crystal; space group; case; method; remark; result; lab value
Re2WS4Te2; P3m1; -; r²SCAN+D3(BJ); -; density of states within about 0.2 eV of the Fermi level 0.396 states/eV per atom; -
CaCr2O5; P21/m; -; DFT-PBEsol; not the ground state; volume 12.0 Å³ per atom; -
CuCaP; Amm2; -; DFT-HSE06; -; density of states within about 0.4 eV of the Fermi level 0.137 states/eV per atom; -
Y2MoO6; Aea2; on the lattice of Bi2MoO6; r²SCANh; -; calculated smallest direct gap 3.933 eV; -
MnPd2Al4; R-3m; on the lattice of MnNi2Al4; DFT-HSE06; -; net moment 0.49 μB per atom; -
LiCN; Pmmn; -; DFT-PBEsol; -; volume 11.4 Å³ per atom; LiCN (Pnma): volume 17.69 Å³/atom (diffraction)
AgF; -; 2D sheet; DFT-HSE06; -; electron affinity 5.13 eV; -
RuLa2LiO6; C2/m; under biaxial strain of -2.4% in the (001) plane; DFT-PBEsol; -; "largest spin moment on one atom 1.414 μB; energy relative to the unstrained cell 10.27 meV/atom; mean in-plane stress, positive in tension -5.871 GPa"; unstrained RuLa2LiO6 (P21/c): ordered moment 2.2 μB (powder, for Ru, neutron diffraction)